Simulation summary

Compound, Symmetry, System, Method, Remark, Result, experiment
KNaBa2Br6, R3, +0.75% equibiaxial strain in (0001), PBEsol, -, wavenumber of the lowest-lying optical phonon at the Brillouin zone centre (negative if imaginary) 39.77 cm-1; average electronic part of the relative permittivity 2.879; orientationally averaged refractive index in the long-wavelength limit 1.697; birefringence (ne − no) -0.013, -
MnNi5Sn2N2, I4/mmm, -, r2SCAN, -, calculated density 8.624 g/cm³; nearest-neighbor distance averaged over all atoms 2.102 Å; unit-cell edge length a 5.521 Å; lattice constant c 7.754 Å; Mn–neighbour distance averaged over the 2 closest atoms 1.962 Å; Ni–neighbour distance averaged over the 2 closest atoms 1.945 Å, -
Ag3Cu, P63/mmc, -, r2SCAN, -, resistivity ρ at 300 K 2.9 μΩ cm, -
Ir2TiAl4, R-3m, -, HSE06, -, atomic volume 15.2 Å3/atom, -
delta-Sb2Te, -, -, rev-vdW-DF2, -, atomic volume 32.0 Å3/atom, -
CsK2Br3, P-3m1, -, LDA, -, average electronic part of the relative permittivity 2.647; orientationally averaged refractive index in the long-wavelength limit 1.627; birefringence (ne − no) 0.009, -
hafnium silicate, P-421m, -, r²SCAN+SOC, -, computed Eg 3.71 eV, HfSiO4 (amorphous): band gap = 6.0 eV
Y2PtN2, I4/mmm, -, r2SCAN, -, formation energy per atom -1.64 eV per atom, -
BaCaGeBi, Pmmm, with the lattice vectors of BaCaSnBi, r²SCAN+SOC, -, computed Eg 0.00 eV, -
MgZnO2, Cmmm, at 1.5 gigapascals, PET-MAD-S 1.6 (machine-learned potential), -, mean phonon thermal conductivity κph at a temperature of 300 K 27.42 W/(m K); orientation-averaged phonon thermal conductivity at 300 K for isotopically pure material 29.22 W/(m K), -
4H-silicon carbide, -, at 15 gigapascals, QSGW, -, computed Eg 3.53 eV, "SiC (4H, P63mc) at ambient pressure: band gap = 3.26 eV (indirect)"
3R-molybdenum diselenide, -, +1.2% equibiaxial strain in (0001), HSE06+D3(BJ), -, computed Eg 1.24 eV, "MoSe2 (3-layer polytype, R3m): optical gap = 1.4 eV (nanostructure, 2 layers, 4 K, photoluminescence)"
BiSeO, I4/mmm, -, r2SCAN, -, harmonic average of the effective mass of holes over crystal directions 0.629 m₀, -
In3AsSb2, Imm2, -, r2SCAN, -, atomic volume 32.9 Å3/atom, -
TaTiMo2P4, Pmm2, -, HSE06, -, formation energy per atom -0.96 eV per atom, -
GaAl2BP4, P3m1, +1% equibiaxial strain in (0001), PBEsol, -, atomic volume 18.4 Å3/atom, -
cesium hexafluorohafnate, P-3m1, -, r2SCAN, -, static dielectric constant κ 7.2, -
lead(IV) sulfide, P63mc, -, rVV10, doubtful: it relaxed to a cell whose proportions differ from the given one's by over 8%, atomic volume 24.6 Å3/atom, -
Sn2GeSiO8, Cmmm, -, r2SCAN, without LO-TO splitting, ω_max(Γ) 834 cm-1, -
double perovskite Sr2AlTaO6, Fm-3m, -, SevenNet-0+D3(BJ) (machine-learned potential), -, atomic volume 11.9 Å3/atom, -
YInNb2O8, P2, -, r2SCAN, -, formation energy per atom -3.02 eV per atom, -
Ga4NAs3, Amm2, -, r²SCAN+D3(BJ), -, atomic volume 19.3 Å3/atom, -
RbZnP, P-6m2, -, PBEsol, -, harmonic average of the effective mass of holes over crystal directions 0.241 m₀; Hill shear modulus 27.14 GPa; aggregate Young's modulus Y (VRH) 66.41 GPa; single-crystal elastic constant C11 112.9 GPa; single-crystal elastic constant C12 33.15 GPa, -
Y2Au2Ga, Cmmm, -, r2SCAN, without LO-TO splitting, ω_max(Γ) 173 cm-1, -